Computed values

When CaAl2S4 (P-3m1, trigonal) is calculated with the learned potential PET-MAD, at its own relaxed structure and not DFT's, the MLIP-relaxed volume is 22.55 Å^3/atom, the MLIP formation energy (MLIP-relaxed structures) is -1.523 eV/atom and the ΔE_MLIP vs. competing phases (all phases MLIP-relaxed) is 115 meV atom⁻¹.

We ran the learned potential PET-MAD, at its own relaxed structure and not DFT's on Y2Hf2SnN6 (C2/m, monoclinic) and found that its MLIP-relaxed volume is 13.82 Å^3/atom, its MLIP formation energy (MLIP-relaxed structures) is -1.446 eV/atom and its ΔE_MLIP vs. competing phases (all phases MLIP-relaxed) is 79 meV atom⁻¹.

When NaSc8Ga3O16 (R3m, rhombohedral) is calculated with the learned potential PET-MAD, at its own relaxed structure and not DFT's, the MLIP-relaxed volume is 13.13 Å^3/atom, the MLIP formation energy (MLIP-relaxed structures) is -3.231 eV/atom and the ΔE_MLIP vs. competing phases (all phases MLIP-relaxed) is 83 meV atom⁻¹.

When LaBiZnO4 (P-1, triclinic) is calculated with the learned potential PET-MAD, at its own relaxed structure and not DFT's, the MLIP-relaxed volume is 14.73 Å^3/atom, the MLIP formation energy (MLIP-relaxed structures) is -2.197 eV/atom and the ΔE_MLIP vs. competing phases (all phases MLIP-relaxed) is 96 meV atom⁻¹.

We ran the learned potential PET-MAD, at its own relaxed structure and not DFT's on Ba2Zn3Se5 (Cm, monoclinic) and found that its MLIP-relaxed volume is 26.90 Å^3/atom, its MLIP formation energy (MLIP-relaxed structures) is -1.417 eV/atom and its ΔE_MLIP vs. competing phases (all phases MLIP-relaxed) is 80 meV atom⁻¹.

When LaMg2GaO5 (P-1, triclinic) is calculated with the learned potential PET-MAD, at its own relaxed structure and not DFT's, the MLIP-relaxed volume is 12.05 Å^3/atom, the MLIP formation energy (MLIP-relaxed structures) is -2.851 eV/atom and the ΔE_MLIP vs. competing phases (all phases MLIP-relaxed) is 126 meV atom⁻¹.

We ran the learned potential PET-OMATPES, at its own relaxed structure and not DFT's on SrMnGa2O6 (Pnma, orthorhombic) and found that its MLIP-relaxed volume is 10.97 Å^3/atom, its MLIP formation energy (MLIP-relaxed structures) is -2.275 eV/atom and its ΔE_MLIP vs. competing phases (all phases MLIP-relaxed) is 65 meV atom⁻¹.

We ran the learned potential PET-MAD, at its own relaxed structure and not DFT's on Sr7Sc2O10 (C2/m, monoclinic) and found that its MLIP-relaxed volume is 16.96 Å^3/atom, its MLIP formation energy (MLIP-relaxed structures) is -3.126 eV/atom and its ΔE_MLIP vs. competing phases (all phases MLIP-relaxed) is 118 meV atom⁻¹.

When Sr2C3 (R-3m, rhombohedral) is calculated with the learned potential PET-MAD, at its own relaxed structure and not DFT's, the MLIP-relaxed volume is 19.79 Å^3/atom, the MLIP formation energy (MLIP-relaxed structures) is -0.110 eV/atom and the ΔE_MLIP vs. competing phases (all phases MLIP-relaxed) is 75 meV atom⁻¹.

When spinel ZnSc2O4 is calculated with the learned potential PET-MAD, at its own relaxed structure and not DFT's, the MLIP-relaxed volume is 11.84 Å^3/atom, the MLIP formation energy (MLIP-relaxed structures) is -3.213 eV/atom and the ΔE_MLIP vs. competing phases (all phases MLIP-relaxed) is 31 meV atom⁻¹.

We ran the learned potential PET-MAD, at its own relaxed structure and not DFT's on Si4B5 (C2, monoclinic) and found that its MLIP-relaxed volume is 13.06 Å^3/atom, its MLIP formation energy (MLIP-relaxed structures) is 0.044 eV/atom and its ΔE_MLIP vs. competing phases (all phases MLIP-relaxed) is 75 meV atom⁻¹.

When U2IrCu3 (P63/mmc, hexagonal) is calculated with the learned potential PET-OMATPES, at its own relaxed structure and not DFT's, the MLIP-relaxed volume is 16.27 Å^3/atom, the MLIP formation energy (MLIP-relaxed structures) is -0.203 eV/atom and the ΔE_MLIP vs. competing phases (all phases MLIP-relaxed) is 47 meV atom⁻¹.

We ran the learned potential PET-MAD, at its own relaxed structure and not DFT's on BiScO2 (R-3m) and found that its MLIP-relaxed volume is 15.79 Å^3/atom, its MLIP formation energy (MLIP-relaxed structures) is -2.581 eV/atom and its ΔE_MLIP vs. competing phases (all phases MLIP-relaxed) is 109 meV atom⁻¹.

We ran the learned potential PET-MAD, at its own relaxed structure and not DFT's on Sr2ZrSe4 (Pbam, orthorhombic) and found that its MLIP-relaxed volume is 28.57 Å^3/atom, its MLIP formation energy (MLIP-relaxed structures) is -2.010 eV/atom and its ΔE_MLIP vs. competing phases (all phases MLIP-relaxed) is 35 meV atom⁻¹.

When SrIn4 (I4/mmm) is calculated with the learned potential PET-MAD, at its own relaxed structure and not DFT's, the MLIP-relaxed volume is 29.00 Å^3/atom, the MLIP formation energy (MLIP-relaxed structures) is -0.413 eV/atom and the ΔE_MLIP vs. competing phases (all phases MLIP-relaxed) is -14 meV atom⁻¹.

We ran the learned potential PET-OMATPES, at its own relaxed structure and not DFT's on Mn3Ge4 (P4/mmm) and found that its MLIP-relaxed volume is 16.62 Å^3/atom, its MLIP formation energy (MLIP-relaxed structures) is -0.041 eV/atom and its ΔE_MLIP vs. competing phases (all phases MLIP-relaxed) is 163 meV atom⁻¹.

When Ru2OI5 (Cm) is calculated with the learned potential PET-MAD, at its own relaxed structure and not DFT's, the MLIP-relaxed volume is 32.33 Å^3/atom, the MLIP formation energy (MLIP-relaxed structures) is -0.222 eV/atom and the ΔE_MLIP vs. competing phases (all phases MLIP-relaxed) is 106 meV atom⁻¹.

We ran the learned potential PET-MAD, at its own relaxed structure and not DFT's on AgScMoO5 (Pca21, orthorhombic) and found that its MLIP-relaxed volume is 12.69 Å^3/atom, its MLIP formation energy (MLIP-relaxed structures) is -2.296 eV/atom and its ΔE_MLIP vs. competing phases (all phases MLIP-relaxed) is 36 meV atom⁻¹.

When BaZnO2 (Pna21, orthorhombic) is calculated with the learned potential PET-MAD, at its own relaxed structure and not DFT's, the MLIP-relaxed volume is 17.01 Å^3/atom, the MLIP formation energy (MLIP-relaxed structures) is -2.213 eV/atom and the ΔE_MLIP vs. competing phases (all phases MLIP-relaxed) is 81 meV atom⁻¹. Measurements on BaZnO2 (P3121) find a volume of 16.84 Å³/atom (diffraction).

We ran the learned potential PET-OMATPES, at its own relaxed structure and not DFT's on U2WIr3 (P63/mmc) and found that its MLIP-relaxed volume is 18.13 Å^3/atom, its MLIP formation energy (MLIP-relaxed structures) is -0.535 eV/atom and its ΔE_MLIP vs. competing phases (all phases MLIP-relaxed) is 58 meV atom⁻¹.

When Pd5AgSi3 (Amm2, orthorhombic) is calculated with the learned potential PET-MAD, at its own relaxed structure and not DFT's, the MLIP-relaxed volume is 14.53 Å^3/atom, the MLIP formation energy (MLIP-relaxed structures) is -0.554 eV/atom and the ΔE_MLIP vs. competing phases (all phases MLIP-relaxed) is 21 meV atom⁻¹.

We ran the learned potential PET-MAD, at its own relaxed structure and not DFT's on Th5C6 (P4/mmm, tetragonal) and found that its MLIP-relaxed volume is 17.21 Å^3/atom, its MLIP formation energy (MLIP-relaxed structures) is -0.421 eV/atom and its ΔE_MLIP vs. competing phases (all phases MLIP-relaxed) is 55 meV atom⁻¹.

When In2Sn3Si2 (P1, triclinic) is calculated with the learned potential PET-MAD, at its own relaxed structure and not DFT's, the MLIP-relaxed volume is 28.88 Å^3/atom, the MLIP formation energy (MLIP-relaxed structures) is 0.059 eV/atom and the ΔE_MLIP vs. competing phases (all phases MLIP-relaxed) is 59 meV atom⁻¹.

We ran the learned potential PET-MAD, at its own relaxed structure and not DFT's on Zr6N7 (P-4m2, tetragonal) and found that its MLIP-relaxed volume is 12.26 Å^3/atom, its MLIP formation energy (MLIP-relaxed structures) is -1.807 eV/atom and its ΔE_MLIP vs. competing phases (all phases MLIP-relaxed) is 87 meV atom⁻¹.

When Tc4Os3Al (Pmmm, orthorhombic) is calculated with the learned potential PET-MAD, at its own relaxed structure and not DFT's, the MLIP-relaxed volume is 14.28 Å^3/atom, the MLIP formation energy (MLIP-relaxed structures) is 0.030 eV/atom and the ΔE_MLIP vs. competing phases (all phases MLIP-relaxed) is 228 meV atom⁻¹.

When Ca5C3Se3 (P-1) is calculated with the learned potential PET-MAD, at its own relaxed structure and not DFT's, the MLIP-relaxed volume is 21.14 Å^3/atom, the MLIP formation energy (MLIP-relaxed structures) is -1.299 eV/atom and the ΔE_MLIP vs. competing phases (all phases MLIP-relaxed) is 95 meV atom⁻¹.

We ran the learned potential PET-MAD, at its own relaxed structure and not DFT's on TaGe2 (I4/mcm, tetragonal) and found that its MLIP-relaxed volume is 17.97 Å^3/atom, its MLIP formation energy (MLIP-relaxed structures) is 0.028 eV/atom and its ΔE_MLIP vs. competing phases (all phases MLIP-relaxed) is 249 meV atom⁻¹. Experimentally, TaGe2 (P6222) has a volume of 15.79 Å³/atom (diffraction).

When Zr2Mo2Si (C2/c, monoclinic) is calculated with the learned potential PET-MAD, at its own relaxed structure and not DFT's, the MLIP-relaxed volume is 18.30 Å^3/atom, the MLIP formation energy (MLIP-relaxed structures) is -0.286 eV/atom and the ΔE_MLIP vs. competing phases (all phases MLIP-relaxed) is 247 meV atom⁻¹.

When Sr2CuNiCoFeN4 (Immm, orthorhombic) is calculated with the learned potential PET-OMATPES, at its own relaxed structure and not DFT's, the MLIP-relaxed volume is 13.81 Å^3/atom, the MLIP formation energy (MLIP-relaxed structures) is -0.219 eV/atom and the ΔE_MLIP vs. competing phases (all phases MLIP-relaxed) is 198 meV atom⁻¹.

When InNbO3 (R3m) is calculated with the learned potential PET-MAD, at its own relaxed structure and not DFT's, the MLIP-relaxed volume is 13.26 Å^3/atom, the MLIP formation energy (MLIP-relaxed structures) is -2.194 eV/atom and the ΔE_MLIP vs. competing phases (all phases MLIP-relaxed) is 158 meV atom⁻¹.

We ran the learned potential PET-MAD, at its own relaxed structure and not DFT's on Ir2Si3 (Pnma, orthorhombic) and found that its MLIP-relaxed volume is 14.70 Å^3/atom, its MLIP formation energy (MLIP-relaxed structures) is -0.523 eV/atom and its ΔE_MLIP vs. competing phases (all phases MLIP-relaxed) is 155 meV atom⁻¹.

When Pd2InSi (P21/m, monoclinic) is calculated with the learned potential PET-MAD, at its own relaxed structure and not DFT's, the MLIP-relaxed volume is 17.15 Å^3/atom, the MLIP formation energy (MLIP-relaxed structures) is -0.536 eV/atom and the ΔE_MLIP vs. competing phases (all phases MLIP-relaxed) is 50 meV atom⁻¹.